Q: What does r²SCAN+rVV10 give for the (10-10) surface of alpha-Zr in P63/mmc?
A: The work function is 3.84 eV.
Experiment gives Zr (P63/mmc) a work function of 4.05 eV (photoelectric measurement).

Task: estimate the r²SCAN+U result for Sr8Cu7ZnF32 in Immm.
Answer: volume 14.1 Å³ per atom

Task: estimate the r²SCAN+U result for SrBiGaTiO6 in R3.
Answer: bulk modulus 124 GPa

Task: estimate the HSE06 result for K2Sn2O3 in I213.
Answer: calculated band gap 1.75 eV

Task: estimate the r2SCAN result for CrFeAs4 in P2/m.
Answer: bulk modulus 107 GPa

Q: What does r2SCAN give for Sr4PtO6 in R-3c?
A: The electronic permittivity by r2SCAN is 4.25.

Task: estimate the r2SCAN result for ScAl2CON in R-3m.
Answer: bulk modulus 192 GPa

Q: What does HSE06 give for CsNaS in P4/nmm?
A: The calculated band gap is 3.49 eV.

Q: What does r²SCAN+rVV10 give for ordered Hf0.75Zr0.25C in Pm-3m?
A: The bulk modulus is 245 GPa.

Q: What does band alignment in G0W0 (on r²SCAN's bands) give for a (011) slab of Lu2Se2S in Immm?
A: The ionisation energy by G0W0 is 6.70 eV and the electron affinity by G0W0 at the most stable face is 4.48 eV.

Task: estimate the HSE06 result for Ba3Fe2O6 in P21/c.
Answer: calculated least direct gap 3.52 eV

Q: What does r2SCAN give for the (100) surface of Ca2GeO4 in Fd-3m?
A: The surface energy is 0.88 J/m².

Q: What does HSE06 give for Y4PtSe3 in Cmcm?
A: The calculated band gap is 0.00 eV.

Q: What does r²SCAN+rVV10 give for a (100) slab of Dy2Se3 in Pnma (remark: 4f levels left out)?
A: The ionization potential is 5.52 eV.

Q: What does PBEsol give for Ta2VO6 in P42/mnm?
A: The net magnetic moment is 0.00 μB per atom.

Q: What does r²SCANh give for Al16SnSi7Se8 in I-4?
A: The formation energy is -0.38 eV per atom.